crystal; space group; case; method; volume [Å³ per atom]; measured
BaPbCr₂O₅; P4/nmm, #129; -; r²SCAN+U; 13.9; -
Au₃SbSe₄; P1̄, #2; -; r²SCAN+rVV10; 24.5; -
LiCu₁₀Ta₄Ni₂S₁₆; P4̄m2, #115; -; r²SCAN+rVV10; 19.5; -
CaFe₂TeO₆; Cmc2₁, #36; -; r²SCAN+U; 12.8; -
Cu₃Be; Fm3̄m, #225; -; r2SCAN; 10.7; -
TiMoMnRu₃Ga₂; Cmme, #67; -; r2SCAN; 14.0; -
SnGeO4; Pbcn; -; r²SCAN+rVV10; 10.5; -
Ti₃Sb₄; I4̄3d, #220; -; r²SCAN+rVV10; 21.2; -
NbNi3P3; Pbam; -; r²SCAN+rVV10; 12.9; -
Zr₆Ta₂NbC₂N₇; P6₃mc, #186; -; r2SCAN; 11.7; -
YBeVO₄; P2₁/m, #11; -; r2SCAN; 10.4; -
ZrNbWN₅; P2₁/c, #14; -; r2SCAN; 13.3; -
Sc(AsF₆)F₂; Pmn2₁, #31; -; r²SCAN+rVV10; 15.3; -
Y₂Ti₂O₇; P2₁, #4; -; r2SCAN; 11.7; Y2Ti2O7 (Fd-3m): volume = 11.70 Å³/atom (293 K, diffraction)
CuRuO₂; P2₁/m, #11; -; r²SCAN+U; 11.4; -
Li₂TaO₃; Cmcm, #63; -; r2SCAN; 9.2; -
CoNi₄; R3̄m, #166; -; r2SCAN; 10.6; -
Ir₂Si₃; P4̄c2, #116; -; r2SCAN; 14.4; -
Ti₂SnO₆; P4₂/mnm, #136; -; r²SCAN+rVV10; 10.9; -
pyrochlore Lu₂V₂O₇; Fd3̄m, #227; -; r²SCAN+U; 11.0; -
LaCdBiO; P4/nmm, #129; -; r2SCAN; 24.0; -
Cu2Ti2O5; C2/m; -; r2SCAN; 11.1; -
V₃Se₅; P1̄, #2; -; r²SCAN+rVV10; 20.0; -
InGaSe; P2₁/m, #11; -; r²SCAN+rVV10; 25.3; -
Bi₂Ga₄O₈(O₂); P2₁/c, #14; -; HSE06+D3; 12.4; -
V₂MoO₅; P1̄, #2; -; r²SCAN+U; 10.9; -
BaGeO₂; P1̄, #2; -; r2SCAN; 18.4; -
LiSc₄AlO₈; F4̄3m, #216; no spin; r²SCAN+U; 11.5; -
Zn₇Fe₂O₁₀; R3m, #160; -; r²SCAN+U; 11.5; -
SrLa₃As₃; R3c, #161; no spin; r2SCAN; 28.6; -
Ga₄O₂(C₃N₆)(CN₂); Cc, #9; -; r²SCAN+rVV10; 11.3; -
Nb2MoZn6; R-3m; -; r2SCAN; 14.4; -